First-principles data

r²SCAN+rVV10 run on Dy1 K1 S2 [R-3m, rhombohedral] finished: cell volume per atom = 25 Å3/atom; vs experimental value: volume 25.68 Å³/atom (294 K, diffraction)
DFT-r2SCAN run on Ag4 Ga1 [I4/m, tetragonal] finished: cell volume per atom = 17 Å3/atom
DFT-r2SCAN run on CaHf2Zr3N6 [C2/m] finished: cell volume per atom = 12 Å3/atom
DFT-r2SCAN run on Ba6 Pd2 Rh1 [Pnnm, orthorhombic] finished: cell volume per atom = 44 Å3/atom